Calculated properties

Q: What does LAK give for VAg3 (Pm-3m, No. 221) (+1% [111] uniaxial strain)?
A: The density of states within about 0.2 eV of the Fermi level is 0.374 states/eV per atom, the mean Fermi velocity is 4.387 10⁵ m/s, the spin polarisation near the Fermi level is 2.78 % and the largest spin moment on one atom is 2.807 μB.

Task: estimate the PET-MAD-S 1.6 (machine-learned potential) result for GeBiSbS4 (I-4m2, No. 119).
Answer: volume 23.9 Å³ per atom

Q: What does DFT (PBEsol) give for Nb4AlC3 (P63/mmc)?
A: The density of states within about 0.4 eV of the Fermi level is 0.303 states/eV per atom.

Q: What does r2SCAN meta-GGA give for ScCu2InO4 (C2/m) (+3% biaxial strain in the (010) plane)?
A: The calculated smallest direct gap is 1.400 eV.

Q: What does r2SCAN meta-GGA give for AuCu3-type LaPb3 (+2% (001) biaxial strain) (remark: doubtful)?
A: The mean Fermi velocity is 5.470 10⁵ m/s and the energy relative to the unstrained cell is 3.436 meV/atom.

Q: What does HSE06@PBE give for SnO2 (tin dioxide) (Fd-3m, No. 227)?
A: The calculated band gap is 3.50 eV.
When SnO2 (P42/mnm) is measured, the band gap is 3.5 eV (approximate).

Task: estimate the DFT (PBEsol) result for MoTaC2 (P-3m1, No. 164).
Answer: resistivity times mean free path, ρλ (in the basal plane) 8.836 10⁻¹⁶ Ω m² and resistivity times mean free path, ρλ (along c) 9.141 10⁻¹⁶ Ω m²

Task: estimate the MACE-MPA-0 (machine-learned potential) result for Hg6SSe4Te (P3m1, No. 156) (at the lattice parameters of Cd6SSe4Te).
Answer: elastic constant C44 10.25 GPa, Poisson's ratio (Hill average) 0.376, longitudinal speed of sound in a polycrystal 2.789 km/s, transverse speed of sound in a polycrystal 1.244 km/s and elastic Debye temperature 133.5 K

Q: What does DFT (PBEsol) give for BaSnZr2O6 (Pmm2, No. 25)?
A: The volume is 14.5 Å³ per atom.

Q: What does DFT (PBEsol) give for Pd2Ni2GeSi3 (Pm, No. 6) ((001) biaxial strain, ε∥ = +3%, ε⊥ = 0)?
A: The mean distance to the nearest neighbour is 2.384 Å, the shortest distance from Pd to its first shell of neighbours is 2.359 Å and the longest distance from Pd to its first shell of neighbours is 2.930 Å.

Task: estimate the DFT (PBE) result for LaPbAlNbO6 (F-43m, No. 216) (P = 10 GPa).
Answer: volume 11.7 Å³ per atom

Q: What does DFT (PBE) give for Sn2SSe (Pmm2, No. 25) (uniaxially strained by +1.5% along [001], zero transverse strain)?
A: The energy relative to the unstrained cell is 0.854 meV/atom and the uniaxial stress, positive in tension is 0.679 GPa.

Task: estimate the DFT (PBE) result for MnP-type platinum silicide.
Answer: lattice constant a 5.656 Å, lattice constant b 3.636 Å, lattice constant c 5.978 Å, density 12.06 g/cm³ and mean distance to the nearest neighbour 2.437 Å
When PtSi (Pnma) is measured, a = 5.93 Å (oP8, on the paper's own axes) and the density is 12.4 g/cm³ (300 K).

Q: What does PET-OMAD-S (machine-learned potential) give for LaZnPO (P4/nmm, No. 129) (+0.5% (100) biaxial strain) (remark: without LO-TO splitting)?
A: The highest zone-center phonon frequency is 401 cm⁻¹.

Task: estimate the rSCAN result for Fe3Ni2 (Fmmm, No. 69) (+1% (001) biaxial strain).
Answer: net magnetic moment 1.87 μB per atom
In the lab, unstrained Fe0.6Ni0.4 (alloy, Fm-3m) shows a saturation moment per atom of 1.673 μB (5 K, SQUID magnetometry).

Task: estimate the DFT (PBE) result for LiF (lithium fluoride) (Fm-3m, No. 225) (remark: without LO-TO splitting).
Answer: highest zone-center phonon frequency 272 cm⁻¹
In experiments on it, the highest zone-centre phonon is 305.2 cm⁻¹.

Q: What does rev-vdW-DF2 give for layered hexagonal aluminum nitride (+0.75% (10-10) biaxial strain)?
A: The energy relative to the unstrained cell is 1.053 meV/atom and the mean in-plane stress, positive in tension is 2.256 GPa.

Task: estimate the DFT-LDA result for SnGeSeTe (Pm).
Answer: calculated smallest direct gap 0.577 eV

Task: estimate the PBE0@PBE result for SnWO5 (Pm, No. 6) (-0.5% (001) biaxial strain).
Answer: calculated band gap 2.83 eV

Q: What does PET-OMat-S (machine-learned potential) give for Cd3PbS2Se2 (Pm, No. 6)?
A: The bulk modulus is 42 GPa.

Task: estimate the PET-OMat-S (machine-learned potential) result for PtNiCu2 (C2/m, No. 12) (+1.5% (010) biaxial strain).
Answer: energy relative to the unstrained cell 5.306 meV/atom and mean in-plane stress, positive in tension 4.406 GPa

Q: What does MACE-MPA-0 (machine-learned potential) give for KLaSi4 (Pmmm) (+3% biaxial strain in the (100) plane, other dimensions held)?
A: The energy relative to the unstrained cell is 12.14 meV/atom and the mean in-plane stress, positive in tension is 2.490 GPa.

Task: estimate the DFT (PBE) result for NiAl (nickel monoaluminide) (P-6m2, No. 187) (remark: without LO-TO splitting).
Answer: highest zone-center phonon frequency 358 cm⁻¹

Task: estimate the PET-OMat-S (machine-learned potential) result for TiTaAl2 (P2/m).
Answer: volume 17.0 Å³ per atom

Task: estimate the PW91 result for C15 SrAl2.
Answer: lowest optical phonon at the zone centre (negative if imaginary) 127.8 cm⁻¹

Q: What does DFT-LDA give for In2Hf2O7 (C2/m, No. 12) (at the lattice parameters of In2Ge2O7)?
A: The mean electron effective mass is 0.42 electron masses.

Task: estimate the DFT (PBEsol) result for Mg3Sc (Pm-3m, No. 221).
Answer: bulk modulus 45 GPa

Q: What does DFT (PBE) give for Pt3Pb2TeS (R3m, No. 160)?
A: The volume is 23.8 Å³ per atom.

Task: estimate the DFT (PBEsol) result for Ba2TiSnO6 (P4/mmm) (+0.75% uniaxial strain along [100]).
Answer: lattice constant c 8.083 Å, density 6.634 g/cm³, mean distance to the nearest neighbour 2.166 Å, shortest distance from Ti to its first shell of neighbours 1.943 Å, longest distance from Ti to its first shell of neighbours 2.049 Å and mean transverse strain -0.183 %

Task: estimate the DFT (PBEsol) result for a 2D form of BiTeCl (bismuth tellurochloride) (uniaxially strained by -1.6% along a shortest lattice vector).
Answer: calculated smallest direct gap 1.754 eV

Task: estimate the DFT (PBEsol) result for Sc3Fe2AlO9 (Cmmm).
Answer: density 4.800 g/cm³, mean distance to the nearest neighbour 1.902 Å, lattice constant a 5.087 Å, lattice constant b 15.62 Å, lattice constant c 3.635 Å and mean distance from the Sc site to its 12 nearest neighbours 2.558 Å

Q: What does DFT (PBEsol) give for CdZn2Al2O6 (R3m, No. 160)?
A: The mean electron effective mass is 0.29 electron masses.